Calculations on AuGa2 in Fm-3m with GGA-PBE yield a mean atomic volume of 20 A^3/atom. Experiment gives it a volume of 18.57 Å³/atom (diffraction).
Calculations on ZnNi2O4 spinel (spin polarization neglected) with GGA-PBE yield a mean atomic volume of 10 A^3/atom.
Calculations on the strontium lead titanium oxide SrPbTi2O6 in I-42m, no. 121 with SevenNet-l3i5+D3(BJ) (machine-learned potential) yield a mean atomic volume of 12 A^3/atom.
Calculations on In3PAs2 in Imm2, no. 44 with GGA-PBEsol yield a mean atomic volume of 27 A^3/atom.
With GGA-PBE, we obtain for RuPtGeSi in P2_1, no. 4 (biaxial ε_∥ = -2.25%, (010) plane) a mean atomic volume of 14 A^3/atom.
With CHGNet 0.3.0 (machine-learned potential), we obtain for delafossite ScCuO2 in R-3m, no. 166 (P = 4.5 GPa) a mean atomic volume of 13 A^3/atom. As measured, ScCuO2 (R-3m) at ambient pressure has a volume of 12.75 Å³/atom (diffraction).
Calculations on intermetallic MnCoPtPd in Pmmm, no. 47 with GGA-PBE yield a mean atomic volume of 14 A^3/atom.
With WC, we obtain for α-AuTi3 in Pm-3m a mean atomic volume of 16 A^3/atom. Experimentally, it has a volume of 17.83 Å³/atom (diffraction).
Calculations on the hafnium niobium tantalum carbide HfNb2TaC4 in R3m, no. 160 with r²SCAN yield a mean atomic volume of 11 A^3/atom.
Calculations on KCuH2O2 in C2, no. 5 (P = 2.5 GPa) with PET-OMAD-S (machine-learned potential) yield a mean atomic volume of 12 A^3/atom.
With LDA, we obtain for the zinc nickel oxide ZnNiO2 in R-3m, no. 166 a mean atomic volume of 9 A^3/atom.
With SevenNet-0 (machine-learned potential), we obtain for In2AlAs2Sb in P3m1 a mean atomic volume of 30 A^3/atom.
With GGA-PBEsol, we obtain for Ni4CuAl5 in P4/m a mean atomic volume of 12 A^3/atom.
With GGA-PBEsol, we obtain for intermetallic BaAg5 in P6/mmm, no. 191 a mean atomic volume of 22 A^3/atom. Experimentally, BaAg5 (P6/mmm) has a volume of 22.42 Å³/atom (diffraction).
With optB88-vdW, we obtain for the scandium indium nitride ScInN2 in R-3m, no. 166 (uniaxial [0001] strain of -4.5%) a mean atomic volume of 12 A^3/atom.
Calculations on the zinc manganese telluride ZnMn2Te4 in Fd-3m, no. 227 (biaxial ε_∥ = -0.8%, (110) plane) with GGA-PBE yield a mean atomic volume of 27 A^3/atom.
With GGA-PBE, we obtain for L12 TiPd3 a mean atomic volume of 15 A^3/atom. As measured, TiPd3 (Pm-3m) has a volume of 13.94 Å³/atom (diffraction).
With revTPSS, we obtain for Pb2CGe in Pmn2_1, no. 31 a mean atomic volume of 25 A^3/atom.
With PET-OMat-S (machine-learned potential), we obtain for the hafnium titanium oxide HfTi3O8 in Cmmm, no. 65 (biaxial ε_∥ = +1.5%, (010) plane) a mean atomic volume of 11 A^3/atom.
With GFN1-xTB (tight binding), we obtain for InAl2As3 in P3m1 (+0.8% uniaxial strain along [0001]) a mean atomic volume of 23 A^3/atom.
With SevenNet-0 (machine-learned potential), we obtain for intermetallic TaW3Mo3 in Cm, no. 8 (biaxial ε_∥ = +0.5%, (001) plane) a mean atomic volume of 16 A^3/atom.
Calculations on ZrSiN2 in P4/mmm, no. 123 with GGA-PBEsol yield a mean atomic volume of 11 A^3/atom.
With LDA, we obtain for the ytterbium tin tungsten oxide YbSnWO6 in P4mm, no. 99 (P = 9 GPa) a mean atomic volume of 13 A^3/atom.
Calculations on Ti2SiGe in Pmmm, no. 47 with r²SCAN yield a mean atomic volume of 15 A^3/atom.
Calculations on Ge3Si3N8 in Pm (-1.6% biaxial strain in the (001) plane) with r²SCAN yield a mean atomic volume of 11 A^3/atom.
With r²SCAN, we obtain for the sodium lithium scandium telluride NaLiSc2Te4 in P4/mmm, no. 123 a mean atomic volume of 26 A^3/atom.
With PBE+U, we obtain for the cesium rubidium iron fluoride Cs2RbFe3F9 in R-3m, no. 166 a mean atomic volume of 18 A^3/atom.
With EAM (force field), we obtain for intermetallic FePt2Au in P4/mmm, no. 123 (remark: not the ground state) a mean atomic volume of 14 A^3/atom.
Calculations on MoSeTe in P-6m2, no. 187 (biaxial ε_∥ = -2.4%, (0001) plane) with rev-vdW-DF2 yield a mean atomic volume of 22 A^3/atom.
Calculations on the indium gallium aluminum selenide In3Ga4AlSe8 in P3m1, no. 156 with PBE+D3(BJ) yield a mean atomic volume of 26 A^3/atom.
With GGA-PBE, we obtain for Ni (nickel) a mean atomic volume of 11 A^3/atom. When it is measured, the volume is 10.94 Å³/atom (diffraction).
With GGA-PBEsol, we obtain for Zr3Ge3N8 in P-6, no. 174 a mean atomic volume of 15 A^3/atom.